Calculated properties

willemite-II Si3N4; GGA-PBEsol; lattice parameter a: 6.457 Å; volumetric mass density: 3.462 g/cm^3; mean distance to the closest neighbouring atom: 1.748 Å; shortest Si–neighbor distance in the first coordination shell: 1.748 Å; longest Si–X distance (X = first-shell neighbor): 1.748 Å; vs observed: Si3N4 (hexagonal): density = 3.2 g/cm³ (293 K)
ReWMoNbSe8 in Pmm2, +1.5% biaxial strain in the (010) plane; r2SCAN+D3(BJ); lattice parameter a: 3.412 Å; b: 12.62 Å; unit-cell edge length c: 5.871 Å; volumetric mass density: 7.821 g/cm^3; mean distance to the closest neighbouring atom: 2.533 Å; shortest Se–neighbor distance in the first coordination shell: 2.512 Å
WNiP in P-62m, -1.2% uniaxial strain along [0001]; r²SCAN; lattice parameter a: 5.813 Å; unit-cell edge length c: 3.724 Å; volumetric mass density: 12.50 g/cm^3; mean distance to the closest neighbouring atom: 2.294 Å; shortest W–neighbor distance in the first coordination shell: 2.406 Å; longest W–X distance (X = first-shell neighbor): 3.033 Å
C16F8I2 in P21/c; r2SCAN+D3(BJ); lattice parameter a: 11.76 Å; b: 5.023 Å; unit-cell edge length c: 14.41 Å; volumetric mass density: 2.549 g/cm^3; mean distance to the closest neighbouring atom: 1.378 Å; interaxial angle β in the conventional cell: 113.8 degrees; vs observed: a = 11.826, b = 5.078, c = 14.472 Å (single crystal, 123 K, single-crystal X-ray diffraction, on the paper's own axes)
Sn3Br4I2 in P-3m1; r2SCAN+rVV10; lattice parameter a: 4.385 Å; unit-cell edge length c: 19.56 Å; volumetric mass density: 4.738 g/cm^3; mean distance to the closest neighbouring atom: 3.040 Å; shortest Br–neighbor distance in the first coordination shell: 2.995 Å; longest Br–X distance (X = first-shell neighbor): 3.005 Å
Ti2ZnO4 in Fd-3m, -1% biaxial strain in the (111) plane; r²SCAN; lattice parameter a: 8.437 Å; volumetric mass density: 4.981 g/cm^3; mean distance to the closest neighbouring atom: 1.974 Å; shortest O–neighbor distance in the first coordination shell: 1.946 Å; longest O–X distance (X = first-shell neighbor): 2.043 Å; εzz (z normal to the (111) plane): 1.188 %
SnIn in P-6m2; r²SCAN; lattice parameter a: 3.273 Å; unit-cell edge length c: 17.45 Å; volumetric mass density: 7.190 g/cm^3; mean distance to the closest neighbouring atom: 3.273 Å
CdHg2S2Se in C2; r2SCAN+rVV10; lattice parameter a: 7.029 Å; b: 4.275 Å; unit-cell edge length c: 9.731 Å; volumetric mass density: 7.484 g/cm^3; mean distance to the closest neighbouring atom: 2.440 Å; interaxial angle β in the conventional cell: 94.66 degrees
WReS2Te2 in Cm, at 2 GPa; r2SCAN+D3(BJ); lattice parameter a: 26.72 Å; b: 3.245 Å; unit-cell edge length c: 5.851 Å; volumetric mass density: 9.215 g/cm^3; mean distance to the closest neighbouring atom: 2.487 Å; shortest Te–neighbor distance in the first coordination shell: 2.636 Å
Li4Ba2SrCaP4 in C2/m, -1.5% uniaxial strain along [100]; HSE; lattice parameter a: 17.67 Å; b: 4.433 Å; unit-cell edge length c: 7.662 Å; volumetric mass density: 3.386 g/cm^3; mean distance to the closest neighbouring atom: 2.751 Å; shortest Li–neighbor distance in the first coordination shell: 2.510 Å
ordered LiIn0.5Ga0.5SeTe in P1; GGA-PBEsol; lattice parameter a: 7.337 Å; b: 7.344 Å; unit-cell edge length c: 8.654 Å; volumetric mass density: 4.626 g/cm^3; mean distance to the closest neighbouring atom: 2.522 Å
GeBiSbTe4 in Cm, -2.4% biaxial strain in the (100) plane; r2SCAN+rVV10; lattice parameter a: 29.46 Å; b: 4.162 Å; unit-cell edge length c: 7.221 Å; volumetric mass density: 6.878 g/cm^3; mean distance to the closest neighbouring atom: 2.958 Å; shortest Sb–neighbor distance in the first coordination shell: 2.951 Å
Pd3S in Cmcm, -1% biaxial strain in the (010) plane; r²SCAN; lattice parameter a: 7.285 Å; b: 5.405 Å; unit-cell edge length c: 6.343 Å; volumetric mass density: 9.343 g/cm^3; mean distance to the closest neighbouring atom: 2.323 Å; shortest Pd–neighbor distance in the first coordination shell: 2.303 Å; vs observed: unstrained Pd3S (Ama2): density = 9.57 g/cm³ (single crystal, calculated from measured cell, X-ray)
MgAu2Ga in P63/mmc; r²SCAN; lattice parameter a: 4.378 Å; unit-cell edge length c: 8.699 Å; volumetric mass density: 11.22 g/cm^3; mean distance to the closest neighbouring atom: 2.706 Å; shortest Ga–neighbor distance in the first coordination shell: 2.647 Å; longest Ga–X distance (X = first-shell neighbor): 2.647 Å; vs observed: a = 4.402, c = 8.54 Å (297 K, X-ray diffraction)
Ni2Fe3Y in P6/mmm; GGA-PBEsol; lattice parameter a: 4.814 Å; unit-cell edge length c: 4.043 Å; volumetric mass density: 7.649 g/cm^3; mean distance to the closest neighbouring atom: 2.485 Å
Ta2O5 in C2/m, -2.25% biaxial strain in the (010) plane; HSE; lattice parameter a: 8.415 Å; b: 6.810 Å; unit-cell edge length c: 5.751 Å; volumetric mass density: 5.964 g/cm^3; mean distance to the closest neighbouring atom: 1.870 Å; shortest Ta–neighbor distance in the first coordination shell: 1.850 Å; vs observed: unstrained Ta2O5 (phase not stated): density = 8.2 g/cm³ (given as specific gravity)
TiSnPb2O6 in Fm-3m; r²SCAN; lattice parameter a: 8.021 Å; volumetric mass density: 8.713 g/cm^3; mean distance to the closest neighbouring atom: 2.145 Å
AlCsAsH in P3m1, +2.4% biaxial strain in the (0001) plane; HSE; lattice parameter a: 4.244 Å; unit-cell edge length c: 6.566 Å; volumetric mass density: 3.823 g/cm^3; mean distance to the closest neighbouring atom: 2.165 Å; shortest As–neighbor distance in the first coordination shell: 2.550 Å; longest As–X distance (X = first-shell neighbor): 2.550 Å
C6H6S6 in P21/c, at 1.5 GPa; HSE06+D3; lattice parameter a: 7.890 Å; b: 5.936 Å; unit-cell edge length c: 9.893 Å; volumetric mass density: 1.982 g/cm^3; mean distance to the closest neighbouring atom: 1.309 Å; shortest C–neighbor distance in the first coordination shell: 1.083 Å; vs observed: C6H6S6 (P21/c): a = 8.111, b = 6.146, c = 10.242 Å (293 K, X-ray diffraction, on the paper's own axes)
Mn6Te5S in R3, -0.8% uniaxial strain along [11-20]; HSE; lattice parameter a: 7.071 Å; unit-cell edge length c: 19.82 Å; volumetric mass density: 5.836 g/cm^3; mean distance to the closest neighbouring atom: 2.766 Å; shortest Te–neighbor distance in the first coordination shell: 2.829 Å; longest Te–X distance (X = first-shell neighbor): 3.047 Å
ordered Sn2Ge0.5Si0.5C in Pm, at 2 GPa; r²SCAN; lattice parameter a: 6.408 Å; b: 3.874 Å; unit-cell edge length c: 7.010 Å; volumetric mass density: 5.721 g/cm^3; mean distance to the closest neighbouring atom: 2.120 Å; shortest Sn–neighbor distance in the first coordination shell: 2.228 Å
Nb4GaS8 in F-43m, at 2 GPa; r²SCAN; lattice parameter a: 9.953 Å; volumetric mass density: 4.701 g/cm^3; mean distance to the closest neighbouring atom: 2.356 Å; shortest Ga–neighbor distance in the first coordination shell: 2.283 Å; longest Ga–X distance (X = first-shell neighbor): 2.283 Å; volumetric strain: -2.151 %; vs observed: Nb4GaS8 (F-43m) at ambient pressure: a = 9.987 Å (50 K, diffraction)
Ag3Cu2NiSn2 in R3m, at 16 GPa; r²SCAN; lattice parameter a: 4.341 Å; unit-cell edge length c: 21.46 Å; volumetric mass density: 10.62 g/cm^3; mean distance to the closest neighbouring atom: 2.561 Å; shortest Cu–neighbor distance in the first coordination shell: 2.499 Å; longest Cu–X distance (X = first-shell neighbor): 3.135 Å
Al5TaTi4 in P4/mmm, +1.6% biaxial strain in the (001) plane; r²SCAN; lattice parameter a: 2.857 Å; unit-cell edge length c: 20.14 Å; volumetric mass density: 5.125 g/cm^3; mean distance to the closest neighbouring atom: 2.844 Å; shortest Ta–neighbor distance in the first coordination shell: 2.857 Å; longest Ta–X distance (X = first-shell neighbor): 2.884 Å
Ba3Mg4Zn2Sb6 in P31m; HSE; lattice parameter a: 8.169 Å; unit-cell edge length c: 8.127 Å; volumetric mass density: 4.845 g/cm^3; mean distance to the closest neighbouring atom: 2.961 Å; shortest Sb–neighbor distance in the first coordination shell: 2.819 Å; longest Sb–X distance (X = first-shell neighbor): 2.916 Å
TaW4MoAs6 in P3m1, -0.8% uniaxial strain along [0001]; r²SCAN; lattice parameter a: 3.069 Å; unit-cell edge length c: 26.09 Å; volumetric mass density: 11.41 g/cm^3; mean distance to the closest neighbouring atom: 2.513 Å; shortest W–neighbor distance in the first coordination shell: 2.506 Å; longest W–X distance (X = first-shell neighbor): 2.537 Å
Rb2AuCuSe2 in C2/m; GGA-PBEsol; lattice parameter a: 15.07 Å; b: 5.079 Å; unit-cell edge length c: 5.225 Å; volumetric mass density: 4.894 g/cm^3; mean distance to the closest neighbouring atom: 2.682 Å; interaxial angle β in the conventional cell: 90.82 degrees
Al2B5N4P3 in Imm2; r²SCAN; lattice parameter a: 2.827 Å; b: 3.007 Å; unit-cell edge length c: 31.62 Å; volumetric mass density: 3.176 g/cm^3; mean distance to the closest neighbouring atom: 1.744 Å
Cr2LaSi2 in I4/mmm, -0.8% uniaxial strain along [110]; GGA-PBEsol; lattice parameter a: 4.003 Å; unit-cell edge length c: 10.70 Å; volumetric mass density: 5.790 g/cm^3; mean distance to the closest neighbouring atom: 2.570 Å; shortest La–neighbor distance in the first coordination shell: 3.097 Å; longest La–X distance (X = first-shell neighbor): 3.342 Å
Fe3CoPd2Ni6 in P4mm, +0.5% biaxial strain in the (110) plane; r²SCAN; lattice parameter a: 3.631 Å; unit-cell edge length c: 10.72 Å; volumetric mass density: 9.297 g/cm^3; mean distance to the closest neighbouring atom: 2.498 Å; shortest Pd–neighbor distance in the first coordination shell: 2.557 Å; longest Pd–X distance (X = first-shell neighbor): 2.682 Å
Ni3IrTi4 in R-3m, -0.8% biaxial strain in the (0001) plane; r²SCAN; lattice parameter a: 4.227 Å; unit-cell edge length c: 21.18 Å; volumetric mass density: 8.508 g/cm^3; mean distance to the closest neighbouring atom: 2.549 Å; shortest Ir–neighbor distance in the first coordination shell: 2.631 Å; longest Ir–X distance (X = first-shell neighbor): 2.919 Å
NaLaTi2O6 in P4/mmm, +0.8% uniaxial strain along [110]; r²SCAN; lattice parameter a: 3.878 Å; unit-cell edge length c: 7.809 Å; volumetric mass density: 5.000 g/cm^3; mean distance to the closest neighbouring atom: 2.085 Å; shortest La–neighbor distance in the first coordination shell: 2.663 Å; longest La–X distance (X = first-shell neighbor): 2.756 Å